Computed values

formula	symmetry	case	observed	theory	remark	result
t-HfO2	-	-	HfO2 (phase not stated): Poisson's ratio 0.2	PET-OMat-S (machine-learned potential)	-	elastic constant C44 12.70 GPa; Poisson's ratio (Hill average) 0.359
ThIrCd	P-62m	-	-	MACE-MPA-0 (machine-learned potential)	-	elastic constant C44 41.90 GPa; Poisson's ratio (Hill average) 0.384; longitudinal speed of sound in a polycrystal 3.416 km/s; transverse speed of sound in a polycrystal 1.484 km/s; elastic Debye temperature 176.6 K
body-centered cubic Na	-	-	C44 4.19 GPa (single crystal, 299 K, adiabatic), Poisson's ratio 0.361 (Voigt-Reuss-Hill average of measured elastic constants)	DFT (PBE)	-	elastic constant C44 6.32 GPa; Poisson's ratio (Hill average) 0.345
LiAgCl2	P4/mmm	-	-	PET-OMat-S (machine-learned potential)	-	elastic constant C44 11.95 GPa
α-AgGaO2	R-3m	-	-	PET-MAD-S 1.6 (machine-learned potential)	-	elastic constant C44 13.75 GPa; Poisson's ratio (Hill average) 0.359
Cd2HgSSe2	I-4m2	-	-	SevenNet-l3i5 (machine-learned potential)	-	elastic constant C44 20.04 GPa; Poisson's ratio (Hill average) 0.364; longitudinal speed of sound in a polycrystal 3.352 km/s; transverse speed of sound in a polycrystal 1.552 km/s; elastic Debye temperature 169.4 K
Pd2Pt3	R-3m	-	-	EAM (force field)	-	elastic constant C44 55.30 GPa
Sn5Si7	P3m1	-	-	MACE-MPA-0 (machine-learned potential)	-	elastic constant C44 23.29 GPa; Poisson's ratio (Hill average) 0.322; Vickers hardness (empirical estimate) 4.017 GPa; longitudinal speed of sound in a polycrystal 4.937 km/s; transverse speed of sound in a polycrystal 2.530 km/s; elastic Debye temperature 283.7 K
Co3Ni4Cu	P3m1	-	-	EAM (force field)	-	elastic constant C44 55.89 GPa; Poisson's ratio (Hill average) 0.313; longitudinal speed of sound in a polycrystal 5.370 km/s; transverse speed of sound in a polycrystal 2.804 km/s; elastic Debye temperature 418.1 K
KPb2Br5	I4/mcm	-	-	PET-OMat-S (machine-learned potential)	-	elastic constant C44 5.41 GPa; Poisson's ratio (Hill average) 0.268; longitudinal speed of sound in a polycrystal 2.105 km/s; transverse speed of sound in a polycrystal 1.185 km/s; elastic Debye temperature 121.3 K
CdHgSTe	R3m	-	-	DFT (PBEsol)	doubtful	elastic constant C44 11.74 GPa; Poisson's ratio (Hill average) 0.380; longitudinal speed of sound in a polycrystal 3.106 km/s; transverse speed of sound in a polycrystal 1.365 km/s; elastic Debye temperature 148.4 K
YInAlN3	P3m1	-	-	PET-OMat-S (machine-learned potential)	-	elastic constant C44 86.27 GPa
B2 ZrRu	Pm-3m	-	-	DFT (PBEsol)	-	elastic constant C44 68.01 GPa; Poisson's ratio (Hill average) 0.314; longitudinal speed of sound in a polycrystal 5.739 km/s; transverse speed of sound in a polycrystal 2.988 km/s; elastic Debye temperature 388.2 K
KLaTa2O6	P4/mmm	-	-	MACE-MPA-0 (machine-learned potential)	-	elastic constant C44 43.37 GPa
CrMnSe2	P4/mmm	-	-	SevenNet-l3i5 (machine-learned potential)	-	elastic constant C44 19.92 GPa; Poisson's ratio (Hill average) 0.249; longitudinal speed of sound in a polycrystal 3.622 km/s; transverse speed of sound in a polycrystal 2.094 km/s; elastic Debye temperature 259.0 K
B3Al3PSb5	P3m1	-	-	PET-MAD-S 1.6 (machine-learned potential)	-	elastic constant C44 40.16 GPa; Poisson's ratio (Hill average) 0.242; Vickers hardness (empirical estimate) 6.808 GPa; longitudinal speed of sound in a polycrystal 5.294 km/s; transverse speed of sound in a polycrystal 3.087 km/s; elastic Debye temperature 363.7 K
FeCoNi	P3m1	-	-	MEAM (force field)	-	elastic constant C44 65.64 GPa
Mo	-	-	C44 110 GPa (single crystal, 293 K, ultrasonic), Poisson's ratio 0.32 (isotropic), longitudinal speed of sound 6.25 km/s (polycrystal, 295 K), transverse speed of sound 3.35 km/s (polycrystal, 295 K), Debye temperature 440 K (calorimetric, enriched isotope Mo-100, ac calorimetry)	DFT (PBE)	-	elastic constant C44 99.57 GPa; Poisson's ratio (Hill average) 0.304; longitudinal speed of sound in a polycrystal 6.425 km/s; transverse speed of sound in a polycrystal 3.410 km/s; elastic Debye temperature 452.2 K
YScAlN3	P3m1	-	-	PET-OMat-S (machine-learned potential)	-	elastic constant C44 109.4 GPa
Pb6ZnTe7	R-3m	-	-	GFN1-xTB (tight binding)	-	elastic constant C44 39.90 GPa
MnFe2CoNi8	P4/mmm	-	-	PET-OMat-S (machine-learned potential)	-	elastic constant C44 132.4 GPa
CaVSi	P4/nmm	-	-	MACE-MPA-0 (machine-learned potential)	-	elastic constant C44 31.36 GPa; Poisson's ratio (Hill average) 0.302; longitudinal speed of sound in a polycrystal 5.342 km/s; transverse speed of sound in a polycrystal 2.846 km/s; elastic Debye temperature 342.8 K
HfZrO4	I-4m2	-	-	PET-OMat-S (machine-learned potential)	-	elastic constant C44 33.77 GPa; Poisson's ratio (Hill average) 0.369; longitudinal speed of sound in a polycrystal 6.205 km/s; transverse speed of sound in a polycrystal 2.824 km/s; elastic Debye temperature 389.8 K
TiWC	P3m1	-	-	MACE-MPA-0 (machine-learned potential)	-	elastic constant C44 85.81 GPa; Poisson's ratio (Hill average) 0.315; longitudinal speed of sound in a polycrystal 6.136 km/s; transverse speed of sound in a polycrystal 3.190 km/s; elastic Debye temperature 459.4 K
SrPbNb2O6	P4/mmm	-	-	MACE-MPA-0 (machine-learned potential)	-	elastic constant C44 37.90 GPa
Na6PBi	P-6m2	-	-	SevenNet-0 (machine-learned potential)	-	elastic constant C44 7.42 GPa; Poisson's ratio (Hill average) 0.341; longitudinal speed of sound in a polycrystal 3.105 km/s; transverse speed of sound in a polycrystal 1.527 km/s; elastic Debye temperature 168.4 K
Mg2GeSiO6	R3	-	-	SevenNet-0 (machine-learned potential)	-	elastic constant C44 75.53 GPa
Sc2In2GaN5	R3m	-	-	PET-OMat-S (machine-learned potential)	-	elastic constant C44 85.89 GPa; Poisson's ratio (Hill average) 0.277; longitudinal speed of sound in a polycrystal 6.875 km/s; transverse speed of sound in a polycrystal 3.819 km/s; elastic Debye temperature 556.5 K
CaAgAs	P6_3/mmc	constrained to the CaAuAs lattice	-	DFT (PBEsol)	-	elastic constant C44 26.54 GPa
Sn3N4	P31c	-	-	MACE-MPA-0 (machine-learned potential)	-	elastic constant C44 38.02 GPa
Pb2HgB2O6	R-3m	-	-	MACE-MPA-0 (machine-learned potential)	-	elastic constant C44 6.17 GPa; Poisson's ratio (Hill average) 0.450; longitudinal speed of sound in a polycrystal 3.576 km/s; transverse speed of sound in a polycrystal 1.083 km/s; elastic Debye temperature 152.2 K
NiCuAl	P3m1	-	-	EAM (force field)	doubtful: it relaxed to a cell whose proportions differ from the given one's by over 8%	elastic constant C44 20.82 GPa; Poisson's ratio (Hill average) 0.336; longitudinal speed of sound in a polycrystal 3.980 km/s; transverse speed of sound in a polycrystal 1.977 km/s; elastic Debye temperature 280.2 K